Within TASK, ordered Cs0.2K0.8H in C2/m ((001) plane strained biaxially by -0.5%) is found to have a calculated Eg of 5.4 eV.
Within hybrid DFT (HSE06), TiTa3 in P4/nmm is found to have a calculated Eg of 0.0 eV.
scheelite-type SrWO4 (-1.6% uniaxial strain parallel to [110]) was studied in DFT-LDA, where its calculated Eg equals 4.4 eV.
CuAlSe2 in P4_2/m was studied in hybrid DFT (HSE06), where its calculated Eg equals 3.6 eV. Experiment gives CuAlSe2 (I-42d) a band gap of 2.5 eV (optical absorption and thermoreflectance).
Ba3Ga2WO9 in P-3m1 was studied in HISS+SOC, where its calculated Eg equals 4.6 eV.
NbMo2Se2Te4 in P3m1 (-4.5% biaxial strain in the (0001) plane) was studied in PBEsol+DMFT, where its calculated Eg equals 0.0 eV.
Within DFT (r2SCAN), AlNbO4 in I-4m2 (I-4m2 starting geometry) is found to have a calculated Eg of 2.1 eV.
Within HISS, LaTi2Ga4 in I4/mmm is found to have a calculated Eg of 0.0 eV.
CdSnAs2 in P-4m2 was studied in hybrid DFT (HSE06), where its calculated Eg equals 0.0 eV. When CdSnAs2 (chalcopyrite, I-42d) is measured, the band gap is 0.26 eV (0 K).
Within HSEsol+SOC, Pt9Cd2In in P-3m1 is found to have a calculated Eg of 0.0 eV.
Within DFT (r2SCAN), YZn3Al4 in P4/mmm is found to have a calculated Eg of 0.0 eV.
Within r2SCAN+rVV10, Rh3Pd2PtO6 in C2/m is found to have a calculated Eg of 0.0 eV.
Within HSEsol, Sc2HfCu2 in P-3m1 (using the Sc2HfIr2 cell parameters) is found to have a calculated Eg of 0.0 eV.
CdAg5 in F-43m was studied in DFT (r2SCAN), where its calculated Eg equals 0.0 eV.
Within PBEsol+DMFT, Co5Al2In in I4/mmm is found to have a calculated Eg of 0.0 eV.
Within B3LYP+SOC, Sr2ZnO2Br2 in C2/m (+1% biaxial strain in the (100) plane) is found to have a calculated Eg of 5.4 eV.
Within vdW-DF2, RuCu3 in Cmmm is found to have a calculated Eg of 0.0 eV.
W3Zn in Pm-3n (using the Nb3Zn cell parameters) was studied in BEEF-vdW, where its calculated Eg equals 0.0 eV.
Within HISS, alpha-TiBr3 is found to have a calculated Eg of 3.6 eV.
Within hybrid DFT (HSE06), Hf2VSi2Ge in Cmmm is found to have a calculated Eg of 0.0 eV.
Ga2S3 in Pbcn was studied in hybrid DFT (HSE06), where its calculated Eg equals 1.6 eV. In the lab, Ga2S3 (Cc) shows a band gap of 3.4 eV.
Within hybrid DFT (HSE06), Mg2Zn3CdSe4Te2 in P1 is found to have a calculated Eg of 2.3 eV.
Sr2Mg4Pt2SnPb in Amm2 was studied in hybrid DFT (HSE06), where its calculated Eg equals 0.0 eV.
RuO2 in P4_2/mnm (strained +3.38% in shear between [100] and [001]) was studied in DFT (r2SCAN), where its calculated Eg equals 0.0 eV. As measured, unstrained RuO2 (P42/mnm) has a band gap of 0 eV (a metal, no gap).